Simulation summary

r2SCAN meta-GGA predicts that TbCuAs2 (space group P4/nmm) has a V/N of 18.7 Å3/atom. Experimentally, it has a volume of 18.83 Å³/atom (293 K, diffraction).

r2SCAN meta-GGA predicts that Gd2ScC2I (space group P-3m1) has a V/N of 20.0 Å3/atom.

GGA-PBE gives Ba3YB3N6 (space group R-3m) a V/N of 18.0 Å3/atom.

r²SCAN+rVV10 gives SnInNaO4 (space group Pnma) a V/N of 12.3 Å3/atom.

r²SCAN+rVV10 predicts that CrMoO11P2 (space group P21/m) has a V/N of 12.4 Å3/atom.

GGA-PBE gives VCr (space group P4/nmm) a V/N of 12.4 Å3/atom.

r2SCAN meta-GGA gives Fe2LuSi2 (space group I4/mmm) a V/N of 15.0 Å3/atom.

GGA-PBE gives CuMgGe (space group P4/nmm) a V/N of 16.8 Å3/atom.